First-principles data

At the PBEsol level, TiVO4 (No. 11) shows a lattice parameter a of 5.821 Å, a b lattice parameter of 3.664 Å and a cell parameter along the c axis of 8.943 Å. According to PBEsol, In substituting for Sn (site 2 of 2) in MgSn4Te5 (C2/m) (1 in 12) has a lattice parameter a of 7.604 Å, a b lattice parameter of 4.395 Å, a cell parameter along the c axis of 18.16 Å, an average bond length at the dopant site (6 nearest neighbors) of 3.137 Å and a ΔV/V (per-atom volumes) of -0.285 %. According to r²SCAN, an Au-for-Ni substitution (Au_Ni) (site 2 of 2) in Ni3GeS2Se2 (No. 5) (on 1 of 12 sublattice sites) has a lattice parameter a of 11.86 Å, a b lattice parameter of 5.260 Å, a cell parameter along the c axis of 5.263 Å, an average bond length at the dopant site (4 nearest neighbors) of 2.517 Å and a ΔV/V (per-atom volumes) of 2.068 %. According to r²SCAN, a Li-for-Si substitution (Li_Si) in zincblende SiGe (on 1 of 27 sublattice sites) has a lattice parameter a of 5.551 Å, an average bond length at the dopant site (4 nearest neighbors) of 2.473 Å and a ΔV/V (per-atom volumes) of 0.343 %. According to PBEsol, GdVO4 (I41/amd) has a lattice parameter a of 7.187 Å and a cell parameter along the c axis of 6.293 Å. In experiments on it, a = 7.18, c = 6.33 Å (powder XRD). At the r²SCAN level, Si substituting for In (site 7 of 7) in In7P2As4Sb (Cm) (1 in 21) shows a lattice parameter a of 7.464 Å, a b lattice parameter of 4.331 Å, a cell parameter along the c axis of 24.71 Å, an average bond length at the dopant site (4 nearest neighbors) of 2.430 Å and a ΔV/V (per-atom volumes) of -0.825 %. At the r²SCAN level, a Ti-for-vanadium substitution (Ti_V) in V3Ni (No. 223) (on 1 of 24 sublattice sites) shows a lattice parameter a of 4.646 Å, an average bond length at the dopant site (14 nearest neighbors) of 2.724 Å and a ΔV/V (per-atom volumes) of 0.697 %. At the r²SCAN level, a P-for-O substitution (P_O) in Ti6O (No. 12) (on 1 of 4 sublattice sites) shows a lattice parameter a of 5.143 Å, a b lattice parameter of 8.928 Å, a cell parameter along the c axis of 4.839 Å, an average bond length at the dopant site (6 nearest neighbors) of 2.302 Å and a ΔV/V (per-atom volumes) of 3.798 %.